Simulation summary

TiMn2S6 in C2/m by r2SCAN+rVV10 => volume 18.9 Å^3/atom
Ru2NdSi2 in I4/mmm by r²SCAN => volume 17.3 Å^3/atom; vs lab value: volume = 17.00 Å³/atom (diffraction)